At the r2SCAN+rVV10 level, Pt₃NiTe₈ (C2/m, No. 12) shows a total DOS at the Fermi energy calculated with SOC of 0.36 per eV per atom.
At the r²SCAN level, CuPt₄Pd₂ (C2/m, No. 12) shows an unscreened Drude plasma energy of 4.17 eV, a lowest of the three principal unscreened plasma energies of 3.70 eV, a −ε′/ε″ (633 nm) of 0.99, a fraction of incident sunlight absorbed by an opaque specimen of 22 %, a visible transmittance T_vis at a film thickness of 10 nm of 19 % and a width of the hyperbolic region of 0.00 eV.
According to r2SCAN+rVV10, C₆H₅AgN₂O₂S (P2₁/c, No. 14) has an electric field gradient (EFG) V_zz at silver nuclei of 15.1 ×10²¹ V/m², a (V_xx − V_yy)/V_zz at the Ag site of 0.43, an electric field gradient (EFG) V_zz at sulfur nuclei of -18.2 ×10²¹ V/m², a (V_xx − V_yy)/V_zz at the S site of 0.90, a modulus of the sulfur nuclear quadrupole coupling e²Qq/h of 30.5 MHz and a highest S NQR frequency of 17.2 MHz.
According to r2SCAN+U+rVV10, NiLaCsBr₆ (P312, No. 149) has a nickel site moment of 1.66 μB and a bromine site moment of 0.04 μB.
At the r2SCAN shifted to the HSE06 gap level, Pu₃CdK₄O₁₂ (Im-3m, No. 229) shows a coefficient of direct absorption for 589 nm light of 0.00 per μm and an ideal solar conversion efficiency of a 0.5 micron thick PV cell without phonon-assisted absorption of 16.2 %.
At the r²SCAN level, In₄Au₃K (P4/mmm, No. 123) shows a modulus of the indium nuclear quadrupole coupling e²Qq/h of 32.0 MHz and a highest In NQR frequency of 4.97 MHz.
At the r²SCAN level, NiPt (P-6m2) shows a nickel site moment of 0.95 μB and a platinum site moment of 0.32 μB. As measured, Ni0.5Pt0.5 (alloy, Fm-3m) has an ordered moment of 0.28 μB (for Ni, magnetic diffuse neutron scattering) and an ordered moment of 0.17 μB (for Pt, magnetic diffuse neutron scattering).
According to r²SCAN, MoTi₄N₄ (I4/m, No. 87) has a Drude plasma energy ħΩ_p of 3.56 eV, a Fermi-surface rms average of v_F of 4.22 ×10⁵ m/s, a product of resistivity and mean free path of 17.7 ×10⁻¹⁶ Ω m², a minimum unscreened plasma frequency of 2.45 eV, a largest principal plasma frequency of 4.00 eV and a resistivity–mean free path product along the best axis of 14.3 ×10⁻¹⁶ Ω m².
At the r2SCAN+U level, Mo₂Fe₂KO₁₀H₃ (C2/m, No. 12) shows a spacing between the uppermost valence band and the next one of like spin of 1.11 eV.
At the r²SCAN level, VTh₃N₆ (Cmc2₁, No. 36) shows a shortest V–N distance of 1.78 Å and a shortest Th–N distance of 2.33 Å.
According to r2SCAN+rVV10, YLaCa₂Te₄ (P2/m, No. 10) has a Ca 3d projected DOS at the Fermi level (states/eV per Ca atom) of 0.29, a La 5d projected DOS at the Fermi level (states/eV per La atom) of 1.13, a La 4f projected DOS at the Fermi level (states/eV per La atom) of 0.18, an Y 4d projected DOS at the Fermi level (states/eV per Y atom) of 1.23, a Te 5s projected DOS at the Fermi level (states/eV per Te atom) of 0.004 and a Te 5p projected DOS at the Fermi level (states/eV per Te atom) of 0.068.
According to r2SCAN+U, HfGeMoO₆ (P4₂nm, No. 102) has a D_calc of 7.35 g/cm3.
At the r²SCAN level, Hg₂La₃ (I4/mmm, No. 139) shows an optical dielectric constant (real part, 633 nm) of -9.3 and an imaginary permittivity ε″ at 633 nm of 24.
According to r²SCAN, BaSr₂B₂O₆ (C2/m, No. 12) has a mean atomic volume of 14.5 A^3/atom.
At the r²SCAN level, AlZn₃Pt₄Y₂ (P-4m2, No. 115) shows a total DOS at the Fermi energy calculated with SOC of 0.46 per eV per atom and a cohesive energy with SOC of 4.59 eV per atom.
At the r²SCAN level, AgAu5Al4 (Immm) shows a Drude plasma energy ħΩ_p of 5.67 eV, a Fermi-surface rms average of v_F of 8.55 ×10⁵ m/s, a product of resistivity and mean free path of 14.1 ×10⁻¹⁶ Ω m², a minimum unscreened plasma frequency of 5.57 eV, a largest principal plasma frequency of 5.78 eV and a resistivity–mean free path product along the best axis of 12.5 ×10⁻¹⁶ Ω m².